Computed values

| Formula | Space group | Functional | Remark | Result | measured |
|---|---|---|---|---|---|
| trigonal SbTaS4 | P3m1, No. 156 | PBE+D3(BJ) | - | crystallographic density D_x 5.722 g cm⁻³; avg. NN distance r_NN 2.546 angstrom; a-axis length 3.494 angstrom; unit-cell parameter c 11.83 angstrom; average distance from the Ta site to its 6 nearest neighbors 2.497 angstrom | - |
| cubic MnRuNiGe | F-43m, No. 216 | DFT-PBEsol | - | crystallographic density D_x 9.493 g cm⁻³; avg. NN distance r_NN 2.537 angstrom; a-axis length 5.858 angstrom; average distance from the Ru site to its 8 nearest neighbors 2.537 angstrom | - |
| rhombohedral Li7NbO6 | R3, No. 146 | DFT-PBEsol | - | crystallographic density D_x 3.078 g cm⁻³; avg. NN distance r_NN 1.921 angstrom; a-axis length 5.527 angstrom; unit-cell parameter c 14.53 angstrom; average distance from the Nb site to its 6 nearest neighbors 2.005 angstrom | - |
| chalcopyrite ZnSiP2 | I-42d | DFT-PBEsol | - | crystallographic density D_x 3.444 g cm⁻³; avg. NN distance r_NN 2.278 angstrom; a-axis length 5.356 angstrom; unit-cell parameter c 10.45 angstrom; average distance from the P site to its 4 nearest neighbors 2.301 angstrom | density 3.35 g/cm³ (chalcopyrite, pycnometric), a = 5.4, c = 10.44 Å |
| monoclinic Co4VZrSi4 | C2/m, No. 12 | DFT-PBEsol | - | crystallographic density D_x 6.411 g cm⁻³; avg. NN distance r_NN 2.313 angstrom; a-axis length 10.30 angstrom; lattice constant b 3.633 angstrom; unit-cell parameter c 7.241 angstrom; conventional unit cell angle β 110.4 ° | - |
| monoclinic B2NAs | Pm, No. 6 | DFT-r2SCAN | - | crystallographic density D_x 4.500 g cm⁻³; avg. NN distance r_NN 1.686 angstrom; a-axis length 5.784 angstrom; lattice constant b 2.867 angstrom; unit-cell parameter c 7.435 angstrom; conventional unit cell angle β 96.96 ° | - |
| Sr2HfTiO6 | P4/mmm | DFT-PBEsol | doubtful: the cells may differ in a second way, such as a distortion that only some of them made, so their differences needn't come from the stated change | crystallographic density D_x 6.447 g cm⁻³; avg. NN distance r_NN 2.137 angstrom | - |
| Ti4PtZn | C2/m | DFT (LDA) | - | crystallographic density D_x 8.313 g cm⁻³; avg. NN distance r_NN 2.671 angstrom; a-axis length 10.12 angstrom; lattice constant b 3.091 angstrom; unit-cell parameter c 6.041 angstrom; conventional unit cell angle β 107.2 ° | - |
| rhombohedral ZnTlScO4 | R3m, No. 160 | DFT-PBE | - | crystallographic density D_x 6.597 g cm⁻³; avg. NN distance r_NN 2.071 angstrom; a-axis length 3.488 angstrom; unit-cell parameter c 27.14 angstrom; average distance from the Sc site to its 5 nearest neighbors 2.058 angstrom | - |
| orthorhombic ordered GeS0.5Se0.5 | Pmm2, No. 25 | DFT-PBE | - | crystallographic density D_x 4.770 g cm⁻³; avg. NN distance r_NN 2.582 angstrom; a-axis length 3.862 angstrom; lattice constant b 5.589 angstrom; unit-cell parameter c 4.133 angstrom; average distance from the Ge site to its 6 nearest neighbors 2.832 angstrom | - |
| hexagonal NaNbO2 | P63/mmc, No. 194 | DFT-PBE | - | crystallographic density D_x 5.519 g cm⁻³; avg. NN distance r_NN 2.203 angstrom; a-axis length 2.971 angstrom; unit-cell parameter c 11.64 angstrom; d_min(Nb–any atom) 2.154 angstrom | a = 2.955, c = 11.647 Å (diffraction) |
| tetragonal Cs2CuInBr6 | P4/mmm, No. 123 | DFT-PBEsol | - | crystallographic density D_x 4.957 g cm⁻³; avg. NN distance r_NN 2.862 angstrom; a-axis length 5.390 angstrom; unit-cell parameter c 10.65 angstrom; average distance from the Cu site to its 6 nearest neighbors 2.672 angstrom | - |